DFT results

When monoclinic Ba4Sb2O9 (No. 14) is calculated with r2SCAN, the average volume per atom is 16.5 Å³/atom. When alpha-MnMoO4 (No. 12) is calculated with r2SCAN, the average volume per atom is 14.1 Å³/atom. As measured, it has a volume of 14.23 Å³/atom (diffraction).